Compound & Symmetry & System & Functional & Volume [Å³ per atom] & experiment \\
\hline
cinnabar (HgS) & P3221 & - & r2SCAN+rVV10 & 23.8 & volume 23.55 Å³/atom (diffraction) \\
K3NaSe2 & Ibam, No. 72 & - & r2SCAN+rVV10 & 32.0 & - \\
FeSn2(CN)6 & P-3, No. 147 & - & r2SCAN+rVV10 & 15.3 & - \\
Hf2InB & P63/mmc & - & r2SCAN meta-GGA & 18.9 & - \\
TiTaC & P3m1 & - & r2SCAN meta-GGA & 13.4 & - \\
Li2MnN2 & P-3m1, No. 164 & - & r2SCAN meta-GGA & 8.2 & - \\
Zn7Be8NiS16 & P1, No. 1 & NM calculation & r2SCAN meta-GGA & 16.8 & - \\
zircon-type LuVO4 & I41/amd, No. 141 & - & r2SCAN+rVV10 & 12.7 & volume 12.80 Å³/atom (298 K, diffraction) \\